* ThCr2Si2-type As2BaPd2 (I4/mmm): DFT-LDA density of states at the Fermi level 0.430 states/eV per atom
* rhombohedral ordered In0.625Al0.375P (R3m), ordered, space group R3m, 25% unlike pairs: DFT (PBEsol) energy of formation -0.32 eV per atom
* Ni4GeSi3 (P21/m): DFT (PBEsol) density of states within about 0.4 eV of the Fermi level 0.286 states/eV per atom
* HfGeO4 (R-3m): DFT (PBEsol) energy of formation -2.27 eV per atom
* orthorhombic GeO4Zr (Cmmm): DFT (PBE) volume 11.5 Å³ per atom [experiment: GeO4Zr (I41/a): volume 10.41 Å³/atom (diffraction)]
* ε-GaSe: GW (G0W0 from PBE) calculated band gap 1.61 eV [experiment: band gap 2.0 eV (300 K)]
* trigonal ReS4Se4W3 (P3m1): PBE+D3(BJ) density of states within about 0.4 eV of the Fermi level 0.232 states/eV per atom
* monoclinic F7O2Rb3V2 (C2/c): PBE+U net moment 0.14 μB per atom
* hexagonal AsBr2Ge2Rb (P-6m2): DFT (PBEsol) (remark: without LO-TO splitting) top optical phonon 202 cm⁻¹
* CuPt-ordered InGaSb2 (R3m), +2% biaxial strain in the (0001) plane: DFT (PBEsol) (remark: without LO-TO splitting) top optical phonon 201 cm⁻¹
* Hf3ZrO8 (P-4m2), +1.5% biaxial strain in the (100) plane, other dimensions held: PET-OMat-S (machine-learned potential) energy relative to the unstrained cell 5.539 meV/atom, mean in-plane stress, positive in tension 5.014 GPa
* HfZrO4 (Pc), +1% biaxial strain in the (100) plane: DFT-LDA volume 11.3 Å³ per atom
* tetragonal O5Ta2 (I4/mmm): DFT (PBE) energy of formation -2.74 eV per atom [experiment: O5Ta2 (phase not stated): formation enthalpy -2100 kJ/mol (298 K)]
* monoclinic Cl6IrNi (C2): PBE+D3(BJ) mean distance from the Ir site to its 6 nearest neighbours 2.333 Å
* Ag2TaNbO6 (R3): MACE-MPA-0 (machine-learned potential) shear modulus (Hill average) 39.15 GPa, Young's modulus (Hill average) 106.2 GPa, elastic constant C11 201.9 GPa, elastic constant C12 103.2 GPa, elastic constant C13 82.67 GPa, elastic constant C33 176.9 GPa
* W2MoSi6 (C222), -1% uniaxial strain along [001]: DFT (PBEsol) energy relative to the unstrained cell 1.585 meV/atom, uniaxial stress, positive in tension -3.788 GPa
* tetragonal AsO4Sc (I-4): DFT (PBEsol) (remark: doubtful) mean distance from the As site to its 4 nearest neighbours 1.696 Å
* shandite-type Ni3Sn2S2 (R-3m), +3% biaxial strain in the (11-20) plane: vdW-DF2 density of states within about 0.2 eV of the Fermi level 0.457 states/eV per atom, energy relative to the unstrained cell 6.651 meV/atom, mean in-plane stress, positive in tension 1.738 GPa
* monoclinic AlAs2Ga3N2 (Cm): DFT (PBE) density 5.028 g/cm³, mean distance to the nearest neighbour 2.104 Å, lattice constant a 12.35 Å, lattice constant b 3.578 Å, lattice constant c 6.279 Å, β of the conventional cell 99.76 °
* perovskite CdO3Sn: PBE0 calculated smallest direct gap 3.293 eV [experiment: optical gap 3.0 eV (at an unstated temperature)]
* rock-salt SbY (Fm-3m): PET-OMat-S (machine-learned potential) longitudinal speed of sound in a polycrystal 4.152 km/s, transverse speed of sound in a polycrystal 2.313 km/s, elastic Debye temperature 247.1 K
* monoclinic ordered Sc0.5In0.5N (C2/m), +1.6% (001) biaxial strain: PET-MAD-S 1.6 (machine-learned potential) energy relative to the unstrained cell 6.664 meV/atom, mean in-plane stress, positive in tension 5.434 GPa
* trigonal Ag3AsLi3Sb (P3m1): r2SCAN meta-GGA density of states within about 0.2 eV of the Fermi level 0.061 states/eV per atom
* cubic Li2MnSn (Fm-3m): HSE06 hybrid DFT largest spin moment on one atom 4.517 μB
* trigonal BaO3Sr2 (P-3m1), -3% [0001] uniaxial strain, lateral dimensions fixed: DFT (PBEsol) lowest optical phonon at the zone centre (negative if imaginary) 72.80 cm⁻¹
* tetragonal HfO6RuSr2 (P4/mmm), -2.4% (100) biaxial strain: DFT (PBE) (remark: doubtful) density of states within about 0.2 eV of the Fermi level 0.384 states/eV per atom, largest spin moment on one atom 0.456 μB, energy relative to the unstrained cell 17.96 meV/atom
* trigonal Ge2Te5Ti2 (P-3m1): DFT (PBE) density of states within about 0.2 eV of the Fermi level 0.714 states/eV per atom
* Sb2SeTe2, sheet, +3% uniaxial strain along a shortest lattice vector: DFT (PBE) ionization potential 5.05 eV
* GeSi2N4 (Pm), -2.4% biaxial strain in the (100) plane: HSE06@PBE calculated band gap 5.10 eV
* Al6As5Sb (P3m1), +1% biaxial strain in the (0001) plane: DFT (PBE) hole mass (harmonic mean over directions) 0.273 m_e, energy relative to the unstrained cell 2.101 meV/atom, mean in-plane stress, positive in tension 1.372 GPa
* monoclinic ordered Hf0.25Ti0.75O2 (Pm), -2% (001) biaxial strain: HSEsol calculated smallest direct gap 4.893 eV
* cubic GeTe (Fm-3m): rSCAN volume 26.6 Å³ per atom [experiment: volume 27.27 Å³/atom (diffraction)]